Simulation summary

Task: estimate the PBEsol result for BaEu4Sc (No. 123).
Answer: lowest zone-center optical phonon frequency (negative if imaginary) 37.09 cm-1

Task: estimate the PET-OMat-S (machine-learned potential) result for NbNiPd (No. 107) (remark: without LO-TO splitting).
Answer: top zone-centre optical mode 214 cm-1

Task: estimate the r2SCAN+D3(BJ)-ATM result for Al3NbO7 (No. 63) (remark: without LO-TO splitting).
Answer: top zone-centre optical mode 1117 cm-1

Task: estimate the PET-OMAD-S+D3(BJ) (machine-learned potential) result for CdZn3S3Te (No. 156).
Answer: formation energy from the elements -0.61 eV/atom

Q: What does MS2 give for MgZn2P2 (No. 164)?
A: The harmonic average of the effective mass of holes over crystal directions is 0.308 mₑ.

Q: What does r²SCAN give for MnRhPtIn (No. 216)?
A: The formation energy from the elements is -0.59 eV/atom.

Q: What does MACE-MPA-0 (machine-learned potential) give for LaAgSb (No. 194) (remark: without LO-TO splitting)?
A: The top zone-centre optical mode is 159 cm-1.

Task: estimate the PET-OMAD-S (machine-learned potential) result for ZnInGaSnN4 (No. 6).
Answer: formation energy from the elements -0.14 eV/atom

Q: What does optB88-vdW give for BaAgGe3 (Fmm2)?
A: The V/N is 24.7 Å³ per atom.

Task: estimate the PBEsol result for WMoSi2 (No. 11) (remark: doubtful).
Answer: bulk resistivity at room temperature 27.7 μΩ·cm

Task: estimate the DD-r2SCANH+SOC result for BaZnOS (No. 186).
Answer: calculated VBM–CBM gap 4.40 eV
In the lab, BaZnOS (Cmcm) shows a band gap of 3.9 eV (powder, diffuse reflectance).

Q: What does WC give for ZnCd2Te3 (No. 156)?
A: The calculated VBM–CBM gap is 0.53 eV.

Task: estimate the PBEsol result for KSbS (No. 11).
Answer: B0 16 GPa

Q: What does r²SCAN give for Mo5RuCuAl (No. 25)?
A: The V/N is 14.6 Å³ per atom.

Task: estimate the HSE06+D3 result for CS14 (No. 166) (at 6 GPa).
Answer: lowest zone-center optical phonon frequency (negative if imaginary) 35.46 cm-1

Task: estimate the PBEsol+D3(BJ) result for Ga2GeSe (No. 122) (at 8 GPa).
Answer: V/N 20.7 Å³ per atom